Task: estimate the rVV10 result for xenon (Xe) (Im-3m) (at 0.5 GPa).
Answer: volume 51.8 Å³/atom

Task: estimate the HSE06+BSE result for Sn$_{3}$SbO$_{4}$F$_{3}$ (R3).
Answer: binding energy of the lowest direct exciton 0.794 eV, energy of the lowest bright exciton 3.276 eV and refractive index at 589 nm with excitons 2.292

Task: estimate the r2SCAN result for In$_{4}$AlP$_{3}$Sb$_{2}$ (Imm2) (at 2 GPa).
Answer: theoretical smallest direct gap 0.572 eV

Task: estimate the rVV10 result for Pt$_{5}$PbP (P4/mmm) (-2.4% biaxial strain in the (110) plane).
Answer: theoretical band gap 0.00 eV

Q: What does PBEsol give for B1 zinc oxide (-1% uniaxial strain along [111]) (remark: doubtful)?
A: The hole mass (harmonic mean over directions) is 0.760 m_e.
In experiments on unstrained ZnO (wurtzite, P63mc), the hole mass is 0.59 m_e (single value).

Q: What does r2SCAN give for CaB2O4 (Cccm)?
A: The volume is 9.7 Å³/atom.
Experimentally, CaB2O4 (Pccn) has a volume of 10.35 Å³/atom (diffraction).

Task: estimate the rVV10 result for C$_{8}$H$_{4}$As$_{2}$ (P2$_{1}$/c).
Answer: hole mass (harmonic mean over directions) 1.093 m_e

Q: What does PBEsol give for NaAlTe$_{2}$ (I-42d)?
A: The lowest optical phonon at the zone centre (negative if imaginary) is 33.13 cm⁻¹, the mean electronic relative permittivity is 5.955, the long-wavelength refractive index (mean over directions) is 2.440 and the birefringence (extraordinary less ordinary index) is -0.020.

Q: What does EAM (force field) give for NiAg2Cu4 (R3m) (at 15 GPa)?
A: The volume is 12.2 Å³/atom.

Task: estimate the r2SCAN result for Sn3Si4Ge7 (R3m) (R3m order with 43% unlike pairs).
Answer: volume 24.3 Å³/atom

Task: estimate the HSE06 result for BaLaTi$_{2}$O$_{6}$ (P4/mmm) (at 20 GPa).
Answer: density of states within about 0.2 eV of the Fermi level 0.147 states/eV per atom

Q: What does SCAN+rVV10 give for ScVTa2O8 (P2) (+3% biaxial strain in the (001) plane)?
A: The net moment is 0.17 μB/atom.

Task: estimate the optB88-vdW result for L12 Fe$_{3}$Pt (Pm-3m) (+4.5% uniaxial strain along [110]).
Answer: mean Fermi velocity 3.091 10⁵ m/s, spin polarisation near the Fermi level -58.52 % and largest spin moment on one atom 2.757 μB
As measured, unstrained Fe3Pt (ordered fcc, Pm-3m) has an ordered moment of 2.7 μB (for Fe).

Task: estimate the r2SCAN result for MgMnAu$_{4}$Zn$_{2}$ (P4/mmm).
Answer: density of states within about 0.2 eV of the Fermi level 0.287 states/eV per atom, spin polarisation near the Fermi level -9.77 % and largest spin moment on one atom 4.172 μB

Task: estimate the PET-MAD-S 1.6 (machine-learned potential) result for cubic perovskite cesium magnesium fluoride (started as P4/mbm).
Answer: energy relative to the Pm-3m structure 0.00 meV/atom

Q: What does BLYP give for SrPdPO$_{6}$ (P312)?
A: The energy of formation is -1.66 eV/atom.

Task: estimate the r2SCAN result for B2Al5P7 (R3m) (remark: doubtful).
Answer: mean electron mass 0.42 m_e

Q: What does LDA give for KInO2 (R-3m)?
A: The energy of formation is -1.57 eV/atom.

Task: estimate the HSE06 result for Sr4In2Cu6Sn3Ge5 (Fmm2).
Answer: density of states within about 0.4 eV of the Fermi level 0.222 states/eV per atom

Task: estimate the HSE06 result for TaAg (P4/nmm).
Answer: density of states within about 0.2 eV of the Fermi level 0.673 states/eV per atom and mean Fermi velocity 4.926 10⁵ m/s

Task: estimate the r2SCAN+D3(BJ) result for Hf$_{2}$Zr$_{2}$S$_{5}$Te$_{3}$ (Pm) (-1.2% uniaxial strain along [001]).
Answer: lattice constant a 6.488 Å, lattice constant b 3.725 Å, lattice constant c 12.87 Å, density 5.800 g/cm³, mean distance to the nearest neighbour 2.621 Å and shortest distance from Hf to its first shell of neighbours 2.513 Å

Task: estimate the r2SCAN+D3(BJ) result for AlB2N3 (P-3m1).
Answer: lattice constant a 2.709 Å, lattice constant c 20.82 Å, density 2.275 g/cm³ and mean distance to the nearest neighbour 1.586 Å

Q: What does PET-OMat-S (machine-learned potential) give for Yb$_{3}$InN$_{2}$ (P6$_{3}$/mmc) (remark: doubtful: it relaxed to a cell whose proportions differ from the given one's by over 8%)?
A: The elastic constant C44 is 58.51 GPa, the Poisson's ratio (Hill average) is 0.233, the longitudinal speed of sound in a polycrystal is 4.323 km/s, the transverse speed of sound in a polycrystal is 2.552 km/s and the elastic Debye temperature is 322.9 K.

Q: What does PBEsol give for Rh$_{2}$Co (C2/m) (+0.75% uniaxial strain along [010])?
A: The volume is 12.7 Å³/atom.

Task: estimate the HSE06 result for Cu$_{2}$CdIn$_{2}$Se$_{5}$ (Cm) (+1.6% biaxial strain in the (001) plane, other dimensions held).
Answer: theoretical smallest direct gap 0.573 eV, energy relative to the unstrained cell 4.837 meV/atom and mean in-plane stress, positive in tension 1.823 GPa

Task: estimate the PET-OMat-S (machine-learned potential) result for In2S2Se (I41md).
Answer: volume 32.5 Å³/atom

Task: estimate the r2SCAN result for SrAu$_{2}$Ga$_{2}$ (P4/nmm).
Answer: volume 21.4 Å³/atom

Task: estimate the DD-PBE0 result for C$_{6}$Br$_{6}$ (P2$_{1}$/c) (on the lattice of C6Cl6).
Answer: theoretical band gap 4.06 eV

Q: What does LAK give for HfFe$_{4}$Ag (F-43m) (remark: doubtful: it includes the strain energy of another functional's geometry)?
A: The energy of formation is 0.13 eV/atom.

Q: What does r2SCAN give for BaSrSnS$_{4}$ (I4mm)?
A: The energy of formation is -1.52 eV/atom.

Q: What does RPA@r2SCAN give for Ti2V2C3 (R3m) (remark: doubtful: it includes the strain energy of another functional's geometry)?
A: The energy of formation is -0.60 eV/atom.

Task: estimate the SevenNet-l3i5 (machine-learned potential) result for HgCdSeTe (Pmn2$_{1}$).
Answer: energy of formation -0.37 eV/atom